Ca2 S3 Sc1 [P-3m1] | r2SCAN | mean atomic volume 21 A^3/atom
Cu1 Mg1 Pt1 Sc1 [F-43m] | LDA | mean atomic volume 16 A^3/atom
Ac2 Br2 S1 Se1 [P-4m2], biaxially strained by +1.5% in the (001) plane | PBEsol+SOC | mean atomic volume 32 A^3/atom
Ga1 O1 Zr2 [Cm] | HSE06 | mean atomic volume 16 A^3/atom
In1 Pt3 [R-3m] | LDA | mean atomic volume 16 A^3/atom; vs measured: In1 Pt3 (Pm-3m): volume 15.86 Å³/atom (diffraction)
Al5 As3 In2 Sb4 [R3m] | optB88-vdW | mean atomic volume 29 A^3/atom
Cs2 K1 La3 Se6 [C2/m] | r2SCAN | mean atomic volume 35 A^3/atom
Au2 Ba1 Ga2 [I4/mmm] | mBEEF | mean atomic volume 23 A^3/atom
Bi1 Cs1 N1 [C2/m], biaxially strained by -1% in the (010) plane | r2SCAN | mean atomic volume 37 A^3/atom
ordered SrAg4Zn0.5Hg0.5 [P-6m2] | HSE06 | mean atomic volume 22 A^3/atom
Hg1 Mo1 Ru1 [I4mm] | HSE12s | mean atomic volume 16 A^3/atom
Ge3 S4 Se2 [P3m1] | r2SCAN+D3(BJ) | mean atomic volume 21 A^3/atom